First-principles data

Task: estimate the LDA result for Mn substituting for Ni in LaNi2Al5 in Immm (1 in 8) (remark: doubtful: it includes the strain energy of another functional's geometry).
Answer: energy of substitution 1.80 eV

Q: What does r²SCAN give for a Sr_Ba center in Ba₂Pt₄Ga₃Sb in C222 (1 in 6)?
A: The unit cell dimension a is 6.471 Å, the unit cell dimension b is 6.526 Å, the lattice constant c is 10.21 Å, the average of the 18 shortest interatomic distances from the doping site is 3.483 Å and the ΔV/V (per-atom volumes) is -0.857 %.

Q: What does SCAN give for a neutral Na interstitial in NaBa2Ni3O6 in Fmmm (24-atom cell, from the pure elements) (remark: doubtful: it includes the strain energy of another functional's geometry)?
A: The energy of formation is -0.08 eV.

Q: What does r²SCAN give for a Na_Hg center in zinc blende mercury selenide (1 in 16)?
A: The unit cell dimension a is 6.188 Å, the average of the 4 shortest interatomic distances from the doping site is 2.772 Å and the ΔV/V (per-atom volumes) is 0.172 %.

Task: estimate the r²SCAN result for a (0001) film of NbRu3 (about 9 Å thick, with Cu for the outermost Ru).
Answer: near-Fermi-level density of states (DOS, window half-width ≈ 0.2 eV) 0.664 states/eV per atom

Task: estimate the HSE06 result for BaBi₂O₆ in Fddd.
Answer: computed lowest direct bandgap 2.610 eV
As measured, BaBi2O6 (P-31m) has a band gap of 2.6 eV (powder, 295 K, diffuse reflectance).

Q: What does SevenNet-0 (machine-learned potential) give for Ta₂Nb₂CN₃ in P3̄m1?
A: The Voigt–Reuss–Hill shear modulus is 89.00 GPa, the E_Hill is 241.7 GPa, the C11 is 396.1 GPa, the C12 is 210.2 GPa, the C13 is 222.3 GPa and the C33 is 460.6 GPa.

Task: estimate the HSE06 result for the (001) surface plane of WCr in P4/nmm (18.0 Å film) (remark: doubtful: it includes the strain energy of another functional's geometry).
Answer: surface energy σ 4.38 J/m2

Task: estimate the r²SCAN result for the (001) surface plane of Ag₄Cu in C2/m (11.4 Å film).
Answer: near-Fermi-level density of states (DOS, window half-width ≈ 0.2 eV) 0.293 states/eV per atom

Q: What does r²SCAN give for the (100) surface plane of LaVNiP₂ in I4̄m2 (3.8 Å film)?
A: The electron affinity is 3.63 eV.

Q: What does BEEF-vdW give for a Zn_Ni center in NiAu₃ in C2/m (1 in 8) (remark: doubtful: it includes the strain energy of another functional's geometry)?
A: The energy of substitution is -0.74 eV.

Q: What does PBEsol give for ScHfIr2 in I4/mmm (remark: without LO-TO splitting)?
A: The maximum zone-center phonon frequency (no LO-TO splitting) is 272 cm-1.

Task: estimate the HSE06 result for the (100) surface of Ba2TbNbO6 in I4/m (5.9 Å film).
Answer: computed band-gap energy 3.69 eV

Task: estimate the r²SCAN result for Al₆AsP₅ in R3.
Answer: formation energy per atom -0.72 eV/atom

Q: What does r²SCAN give for the (100) surface plane of BeZnSn₂As₄ in I4̄2m (11.5 Å film)?
A: The ⟨dNN⟩ is 2.395 Å, the film thickness measured between the outermost atomic centers is 10.54 Å and the min. internuclear distance is 2.261 Å.

Task: estimate the r²SCAN result for the (100) surface of SrCuZn3 in Cmcm (9.0 Å film).
Answer: ⟨dNN⟩ 2.620 Å, film thickness measured between the outermost atomic centers 8.661 Å and min. internuclear distance 2.423 Å